DFT results

HfSiO4 (010) (Cmmm), 9.8 Å film by DFT-PBEsol → IP 6.85 eV
zincblende InAs (F-43m) by PET-OMat-S (machine-learned potential) → atomic volume 29.7 Å³ per atom [measured: volume 27.79 Å³/atom (diffraction)]
CrO3 (Ama2) by GW (G0W0@PBE) → calculated E_gap 3.99 eV [measured: band gap 2.0 eV]
CaEu (P-6m2), (11-20) surface, 5.8 Å film by DFT-PBE → magnetic moment per atom 3.87 μB/atom
thortveitite-type Mg2As2O7 (C2/m), (110) surface, 5.1 Å film by DFT-PBEsol (remark: doubtful: the cells may differ in a second way, such as a distortion that only some of them made, so their differences needn't come from the stated change) → γ_surf 0.67 J m⁻²
ordered In0.5Ga0.5Se (Cm), sheet, 3 layers by HSE06@PBE → IP 5.71 eV
ZrTe5 (Cmcm), sheet, 2 layers by DFT (LDA) (remark: doubtful: the k-points may have missed a band edge, or a crossing of bands) → electron affinity (EA) 4.62 eV
PbSiC2 (P-4m2), In substituting for Pb, 1 in 8 by PET-OMat-S (machine-learned potential) → substitutional energy -0.92 eV
anti-Th3P4-type La4Sb3, Pb substituting for Sb (Pb_Sb), 1 in 12 by PET-MAD-S 1.6 (machine-learned potential) → substitutional energy 1.09 eV
ordered Cd0.5Zn0.5Ga2O4 (F-43m) by PBE0@PBE → calculated E_gap 4.36 eV
ordered In0.5Ga0.5S0.5Se0.5, sheet by HSE06@PBE → calculated largest energy gap near the Fermi level 2.370 eV, calculated HOMO-LUMO energy gap ΔEHL 2.370 eV
Ni3Sn4 (001) (C2/m), 10.2 Å film by DFT-PBE → electronic DOS in a window of about ±0.2 eV centered on the Fermi energy 0.622 states/eV per atom
LaYO3 (P2_1/m) by DFT-PBEsol (remark: doubtful: it includes the strain energy of another functional's geometry) → E_f -3.54 eV per atom
Al5P3As2 (R3m) by DFT-PBE (remark: doubtful: it includes the strain energy of another functional's geometry) → E_f -0.56 eV per atom
B4N2PAs (P3m1) by DFT-PBE → calculated E_gap 0.00 eV
Zn3InGaO6 (R3m), Cd substituting for In, 1 in 4 by DFT-HSE06 (remark: doubtful) → net magnetic moment of the simulation cell (spin only) 1 Bohr magnetons